{"formula": "trigonal Bi3Te2Se", "sg": "P3m1", "xc": "PET-MAD-S 1.6+D3(BJ) (machine-learned potential)", "bulk modulus B0 [GPa]": 31}
{"formula": "trigonal ordered Sc0.5In0.5N", "sg": "P3m1", "xc": "DFT (r2SCAN)", "mean atomic volume [Å³ per atom]": 14.9}
{"formula": "Tl2Pb2FeO6", "sg": "I4/mmm", "xc": "DFT (PBE)", "electronic density of states near the Fermi level (within about 0.4 eV) [states/eV per atom]": 0.386, "spin polarization near the Fermi level [%]": -16.14, "maximum spin magnetic moment on a single atom [μ_B]": 2.590}
{"formula": "HfVS4", "sg": "C2/m", "case": "spins alternating (010) planes", "xc": "HSEsol", "magnetic moment per atom [μB/atom]": 0.01}
{"formula": "Hg2SSe", "sg": "P3m1", "case": "-3% biaxial strain in the (0001) plane", "xc": "DFT (PBE)", "remark": "without LO-TO splitting", "top zone-centre optical mode [cm^-1]": 238}
{"formula": "tetragonal AlTaO4", "sg": "I41/a", "measured": "AlTaO4 (C2/m): volume = 11.73 Å³/atom (diffraction)", "xc": "DFT (PBE)", "mean atomic volume [Å³ per atom]": 9.8}
{"formula": "rhombohedral ordered AlP0.5Sb0.5", "sg": "R3m", "case": "+1% biaxial strain in the (0001) plane", "xc": "DFT (PBEsol)", "perpendicular strain ε⊥ along the (0001) normal [%]": -0.541}
{"formula": "Ga2TeSe", "sg": "R3m", "measured": "GaTe0.5Se0.5 (alloy, monoclinic, C2/m): band gap = 1.8 eV (nanostructure, photoluminescence)", "xc": "HSE06@PBE", "theoretical band gap Eg [eV]": 1.02}
{"formula": "MoSe2", "case": "sheet", "xc": "MACE-MPA-0 (machine-learned potential)", "lowest optical phonon frequency at Γ (imaginary shown as negative) [cm^-1]": 149.9}
{"formula": "rhombohedral PbZnSe2", "sg": "R3m", "xc": "DFT (PBE)", "reciprocal of the direction-averaged inverse hole effective mass [m_0]": 0.525}
{"formula": "monoclinic InGa5P3As3", "sg": "Pm", "case": "-1.5% uniaxial strain along [100]", "xc": "DFT (PBEsol)", "reciprocal of the direction-averaged inverse hole effective mass [m_0]": 0.139, "strain energy [meV atom⁻¹]": 1.834, "uniaxial stress (tension positive) [GPa]": -1.701}
{"formula": "β-Ga2O3", "sg": "C2/m", "measured": "band gap = 4.98 eV", "xc": "HSE06@PBE", "theoretical band gap Eg [eV]": 4.01}
{"formula": "zinc-blende CdS", "measured": "CdS (F-43m): highest zone-centre phonon = 246 cm⁻¹ (film, 4.1 nm, 100 K, in situ resonant Raman)", "xc": "rVV10", "remark": "without LO-TO splitting", "top zone-centre optical mode [cm^-1]": 221}
{"formula": "cubic Mn", "sg": "Im-3m", "measured": "Mn (I-43m): shear modulus = 76.49 GPa; Mn (α, complex cubic, I-43m): Young's modulus = 200 GPa", "xc": "DFT (PBEsol)", "remark": "not the ground state", "electronic density of states near the Fermi level (within about 0.2 eV) [states/eV per atom]": 2.018, "average vF [10⁵ m/s]": 2.886, "spin polarization near the Fermi level [%]": 36.78, "VRH shear modulus G [GPa]": 51.82, "modulus of elasticity (Hill average) [GPa]": 145.7, "C11 [GPa]": 266.6}
{"formula": "Ti2CS2", "sg": "I4/mmm", "case": "-1% biaxial strain in the (001) plane", "xc": "r²SCAN+rVV10", "remark": "doubtful", "electronic density of states near the Fermi level (within about 0.2 eV) [states/eV per atom]": 0.177}
{"formula": "dhcp Pd", "xc": "TPSS", "electronic density of states near the Fermi level (within about 0.2 eV) [states/eV per atom]": 2.222, "average vF [10⁵ m/s]": 2.324}